Compound; Space group; Theory; Volume [Å³/atom]; lab value
spinel CdSc2S4; -; r²SCAN; 22.3; -
Rb2NiF6; Fm-3m; r²SCAN; 16.5; volume = 16.83 Å³/atom (diffraction)
CuNF; P-3m1; r2SCAN+D4; 12.6; -
Cu6Ga4S9; P1; LDA; 17.1; -
CdThF6; P-6m2; r²SCAN; 12.7; -
LaRhGe; Pnma; GGA-PBEsol; 20.0; -
Na3ErCl6; Pca21; r2SCAN+rVV10; 24.8; Na3ErCl6 (P21/c): volume = 25.21 Å³/atom (diffraction)
SrNi2Ge2; I4/mmm; r²SCAN; 17.8; -
WSiO5; P4/n; r2SCAN+rVV10; 11.6; -
As4XeKrO6; P1; vdW-DF3-opt2; 22.9; -
NaScGaF7; C2; r²SCAN; 12.6; -
BaLa3Ga5Al; Amm2; r²SCAN; 27.5; -
SnGe2S6; Ccce; vdW-DF3-opt2; 23.2; -
Na4TeI2; R-3m; r2SCAN+rVV10; 36.3; -
CoRhO2(OH)2; Pm; r2SCAN+rVV10; 7.5; -
CsCl-type TiRe; -; GGA-PBE; 15.2; volume = 15.16 Å³/atom (diffraction)
Ir2ZnB2; I4/mmm; r²SCAN; 11.1; volume = 11.08 Å³/atom (diffraction)
VCoNi2; Cmcm; r²SCAN; 10.9; -
Ca5Pt3; I4/mcm; r²SCAN; 25.2; -
TlPbOBr; P4/nmm; HSE06+D3; 24.6; -
Cs2ThI6; P-3m1; r2SCAN+rVV10; 46.7; -
Hg5In2Te8; I-4m2; GGA-PBE; 36.9; -
SrThRu4; P-3m1; GGA-PBE; 19.1; -
beta-ZrNBr; -; r2SCAN+rVV10; 18.7; ZrNBr (Pmmn): volume = 21.37 Å³/atom (diffraction)
Cs2Mg2(SO4)3; P63; r²SCAN; 14.3; -
BiCuW2O8; C2/c; r²SCAN; 13.8; BiCuW2O8 (P1): volume = 13.12 Å³/atom (diffraction)
CsLiMoO4; F-43m; r²SCAN; 21.3; -
Hf2ON2; Ibca; r²SCAN; 12.7; -
AlPa2GeTe2; P-4m2; r²SCAN; 25.7; -
Ta5As4; I4/m; r²SCAN; 18.5; volume = 18.29 Å³/atom (diffraction)
Ra3SbO; Pm-3m; r2SCAN+rVV10; 34.2; -
PdInGa; F-43m; GGA-PBEsol; 19.4; -